Simulation summary

[PBE0] cervantite (SbO2): calculated energy band gap = 4.06 eV [lab value: band gap 3.26 eV (powder, UV-vis absorption at room temperature)]